3R-LaCuO2 by revPBE+D3(BJ)+U (remark: without LO-TO splitting) → highest optical phonon frequency at Γ 618 1/cm; vs expt.: highest zone-centre phonon = 652 cm⁻¹ (3-layer polytype, powder, Raman)